Q: What does DFT (PBE) give for post-perovskite calcium iridate (external pressure of 12 GPa)?
A: The lattice parameter a is 3.160 angstrom, the unit-cell edge length b is 9.557 angstrom, the unit-cell parameter c is 7.237 angstrom, the D<sub>calc</sub> is 8.518 g/cm3, the mean nearest-neighbour (NN) spacing is 2.058 angstrom and the shortest O–neighbor distance in the first coordination shell is 1.960 angstrom.
Experimentally, CaIrO3 (Cmcm) has a = 3.143, b = 9.882, c = 7.302 Å (diffraction, on the paper's own axes).

Q: What does DFT (PBEsol) give for ordered ZnSn<sub>0.5</sub>Ge<sub>0.5</sub>O<sub>3</sub> (C2/m) (under uniaxial strain of -1% in the [001] direction) (remark: doubtful)?
A: The harmonic mean of the directional hole effective masses is 1.439 m₀.

Task: estimate the DFT (PBE) result for α-quartz germania (P3<sub>2</sub>21).
Answer: lattice parameter a 5.089 angstrom, unit-cell parameter c 5.766 angstrom, D<sub>calc</sub> 4.031 g/cm3, mean nearest-neighbour (NN) spacing 1.766 angstrom, shortest Ge–neighbor distance in the first coordination shell 1.766 angstrom and largest Ge–ligand distance in the first coordination shell 1.771 angstrom
When it is measured, a = 4.987, c = 5.652 Å (α-quartz type, 299 K) and the density is 4.25 g/cm³ (hexagonal, 298 K).

Q: What does GW (G₀W₀@PBE) give for GeSiO4 (Cmmm) (-1% biaxial strain in the (001) plane)?
A: The calculated band-gap energy is 5.55 eV.

Q: What does PBE+U give for PtCoIr<sub>2</sub>O<sub>6</sub> (P2/m)?
A: The heat of formation is -1.08 eV per atom.

Task: estimate the MACE-MPA-0 (machine-learned potential) result for LaGdCuO<sub>4</sub> (I4mm).
Answer: average volume per atom 13.8 A^3/atom

Q: What does r2SCAN meta-GGA give for cristobalite-like boron phosphate (under uniaxial strain of -1.5% in the [110] direction)?
A: The lowest zone-centre optic mode frequency (negative when imaginary) is 240.5 1/cm, the mean high-frequency relative permittivity is 2.544 and the directionally averaged long-wavelength refractive index is 1.595.
Measurements on unstrained BPO4 (high-cristobalite type, I-4) find a refractive index of 1.597 (at 589 nm, mean index). Measurements on unstrained BPO4 (tetragonal I-4) find an electronic permittivity of 2.7 (single crystal, in the basal plane, 300 K, FTIR reflectivity).

Q: What does HSE06@PBE give for double perovskite Ba<sub>2</sub>ZnMoO<sub>6</sub> (under biaxial strain of -2.25% in the (001) plane)?
A: The calculated band-gap energy is 4.01 eV.